monoclinic Sn2Ge3SiN8 in Cm, monoclinic (+0.5% biaxial strain in the (001) plane) was studied in PET-OMAD-S (machine-learned potential), where its elastic strain energy equals 0.803 meV per atom and its average of the two in-plane principal stresses (tension taken as positive) equals 2.424 GPa. Within LAK, Cs2SnZnBr6 in I4/m (remark: doubtful: it includes the strain energy of another functional's geometry) is found to have a formation energy from the elements of -1.54 eV atom⁻¹. Within rSCAN, CuAl2-type chromium diantimonide (spins alternating (001) planes) is found to have a magnetization M of 0.00 Bohr magnetons per atom. Experimentally, CrSb2 (I4/mcm) has a saturation moment per atom of 0.4 μB (saturation moment). CrSSe in P3m1 (-4.5% biaxial strain in the (0001) plane) was studied in rev-vdW-DF2, where its electronic density of states near the Fermi level (within about 0.2 eV) equals 0.721 states/eV per atom, its avg. Fermi velocity vF equals 2.525 10⁵ m/s, its near-EF spin polarization equals 73.85 %, its max. atomic spin moment ms equals 2.239 μB, its elastic strain energy equals 33.71 meV per atom and its average of the two in-plane principal stresses (tension taken as positive) equals -6.335 GPa. orthorhombic palladium disulfide (-0.5% biaxial strain in the (001) plane) was studied in rev-vdW-DF2, where its lattice parameter a equals 5.488 Å, its unit-cell edge length b equals 5.563 Å, its cell parameter along the c axis equals 7.452 Å, its theoretical density equals 4.979 g cm⁻³, its mean nearest-neighbour (NN) spacing equals 2.181 Å and its minimum first-shell distance around S equals 2.104 Å. When PdS2 (Pbca) is measured, a = 5.46, b = 5.541, c = 7.531 Å (diffraction, on the paper's own axes). When unstrained PdS2 (Pbca) is measured, the density is 4.75 g/cm³. Pt in Fm-3m was studied in SevenNet-l3i5 (machine-learned potential), where its Hill shear modulus equals 56.76 GPa, its isotropic Young's modulus in the Voigt–Reuss–Hill (VRH) scheme equals 158.2 GPa, its elastic stiffness constant C11 equals 295.2 GPa, its elastic stiffness constant C12 equals 224.1 GPa, its elastic stiffness constant C44 equals 77.66 GPa and its νH equals 0.394. As measured, Pt (Fm-3m) has a shear modulus of 62 GPa, a Young's modulus of 170 GPa (fcc), a C11 of 346.7 GPa (single crystal, 300 K), a C12 of 250.7 GPa (single crystal, 300 K), a C44 of 76.5 GPa (single crystal, 300 K) and a Poisson's ratio of 0.39 (fcc, 293 K). Within PBE, rhombohedral ordered Mg0.5Zn0.5O in R-3m, rhombohedral is found to have a volume per atom of 9.9 Å^3/atom. Within PBEsol, monoclinic Ga2O3 (gallia) in C2/c, monoclinic (on the lattice of Al2O3) is found to have a mean nearest-neighbour (NN) spacing of 1.848 Å and a ⟨d⟩ from the Ga site to its 5 NNs of 1.902 Å. Within PBEsol, monoclinic PtPdNi2Si4 in Pm, monoclinic is found to have a volume per atom of 13.3 Å^3/atom. Within TPSS, monoclinic Nb3AsP2 in Cm, monoclinic (Cm order with 42% unlike pairs) (remark: doubtful: it includes the strain energy of another functional's geometry) is found to have an energy difference ΔE with respect to the Cm arrangement having 25% dissimilar-atom pairs of 3.861 meV per atom. Within WC, trigonal ScInGa2O6 in P3m1, trigonal is found to have a theoretical Eg^dir of 1.940 eV. h-ScN in P63/mmc was studied in B3LYP, where its theoretical Eg^dir equals 2.678 eV. When ScN (rock-salt, Fm-3m) is measured, the smallest direct gap is 2.1 eV. half-Heusler ZrPtGe in F-43m (on the lattice of TiPtGe) was studied in GW (G0W0 from PBE), where its theoretical bandgap equals 1.67 eV. rhombohedral NbZr3O8 in R-3m, rhombohedral was studied in SevenNet-0 (machine-learned potential), where its minimum optical phonon frequency ω_min at the Γ point (imaginary modes negative) equals 91.96 cm-1. Within PBEsol, YScSi2O7 in C2 (+1.6% biaxial strain in the (100) plane) is found to have a lattice parameter a of 6.622 Å, a unit-cell edge length b of 8.809 Å, a cell parameter along the c axis of 4.779 Å, a theoretical density of 3.684 g cm⁻³, a mean nearest-neighbour (NN) spacing of 1.743 Å and a minimum first-shell distance around Si of 1.647 Å. InGa7P8 in P3m1 was studied in r²SCAN, where its theoretical Eg^dir equals 1.331 eV. Within r²SCAN, orthorhombic ordered Nb0.25Ta0.75Si in Pmmm, orthorhombic is found to have a volume per atom of 15.7 Å^3/atom. Within PBEsol, monoclinic Na2Cu4S3 in C2/m, monoclinic (+2.4% biaxial strain in the (010) plane) is found to have an elastic strain energy of 5.366 meV per atom and an average of the two in-plane principal stresses (tension taken as positive) of 2.186 GPa. Within revPBE, L12 Fe3Pt in Pm-3m, cubic is found to have a formation energy from the elements of -0.09 eV atom⁻¹. Within PBE, rhombohedral ordered Sc0.8In0.2N in R-3m, rhombohedral (+0.8% biaxial strain in the (0001) plane) is found to have a volume per atom of 12.0 Å^3/atom. orthorhombic TaNbO5 in Immm, orthorhombic (at 1.5 GPa) was studied in PBE, where its volume per atom equals 14.0 Å^3/atom. Within AM05, cubic spinel cadmium indate (+0.8% biaxial strain in the (001) plane) is found to have a theoretical Eg^dir of 0.904 eV. Within PBE, tetragonal ordered Sn0.2Ge0.8 in I-4m2, tetragonal is found to have an electronic density of states near the Fermi level (within about 0.2 eV) of 0.065 states/eV per atom. trigonal Sn2Si4C5Ge in P3m1, trigonal (-3% biaxial strain in the (0001) plane, other dimensions held) was studied in rev-vdW-DF2, where its mean nearest-neighbour (NN) spacing equals 1.978 Å, its minimum first-shell distance around Si equals 1.866 Å and its longest Si–neighbour distance in the first coordination sphere equals 1.891 Å.